Calculations on NbV4CrAu2 in P-4m2 with r2SCAN yield a cell volume per atom of 15.2 Å³ per atom.
With r²SCAN+rVV10, we obtain for Mg2TiCN4 in C2/c, No. 15 a cell volume per atom of 10.0 Å³ per atom.
Calculations on YLiTe2 in P2/m, No. 10 with r2SCAN yield a cell volume per atom of 31.2 Å³ per atom.
Calculations on Zn5La4P in Immm, No. 71 with r2SCAN yield a cell volume per atom of 24.8 Å³ per atom.
Calculations on Sr2CaPbO in P4/mmm with r2SCAN yield a cell volume per atom of 26.0 Å³ per atom.
Calculations on CrSrF5 in P2_12_12_1, No. 19 with r²SCAN+U yield a cell volume per atom of 13.2 Å³ per atom.
With HSE06+D3, we obtain for In4Tl3CsSe6 in C2/m, No. 12 a cell volume per atom of 30.8 Å³ per atom.
Calculations on Mo2Ba3As4 in C2/c, No. 15 with r2SCAN yield a cell volume per atom of 30.1 Å³ per atom.
With r2SCAN, we obtain for LuMn2GaGe in I4mm a cell volume per atom of 17.5 Å³ per atom.
With r²SCAN+rVV10, we obtain for YMg2O6P in P2_12_12_1, No. 19 a cell volume per atom of 11.5 Å³ per atom.
Calculations on MgZrSnO4 in P-1 with r²SCAN+rVV10 yield a cell volume per atom of 15.2 Å³ per atom.
With r2SCAN, we obtain for TaBa2O5 in P1, No. 1 a cell volume per atom of 15.9 Å³ per atom.
Calculations on Ti2MnGeO6 in P-1, No. 2 with r²SCAN+U yield a cell volume per atom of 11.7 Å³ per atom.
With r²SCAN+rVV10, we obtain for NiTe2 in Pnnm a cell volume per atom of 22.4 Å³ per atom. In the lab, NiTe2 (P-3m1) shows a volume of 22.94 Å³/atom (diffraction).
Calculations on InRuCa3P4 in Pmn2_1, No. 31 with r2SCAN yield a cell volume per atom of 22.7 Å³ per atom.
Calculations on MgCaGe2 in Pnma, No. 62 with r2SCAN yield a cell volume per atom of 22.4 Å³ per atom.